DFT results

According to PET-OMat-S (machine-learned potential), hexagonal gallium(III) nitride has a G_VRH of 116.6 GPa, a Hill-averaged Young's modulus of 284.9 GPa, an elastic modulus C11 of 340.8 GPa, an elastic modulus C12 of 104.2 GPa, an elastic modulus C13 of 70.57 GPa and an elastic modulus C33 of 366.5 GPa. Experimentally, it has a shear modulus of 120 GPa (isotropic average), a Young's modulus of 323 GPa (single crystal, 298 K), a C11 of 374 GPa (wurtzite), a C12 of 145 GPa (wurtzite), a C13 of 106 GPa (single crystal, 300 K) and a C33 of 387 GPa (wurtzite, 300 K). According to RPBE, YScInN3 (Cmmm) has a calculated electronic band gap of 0.5 eV.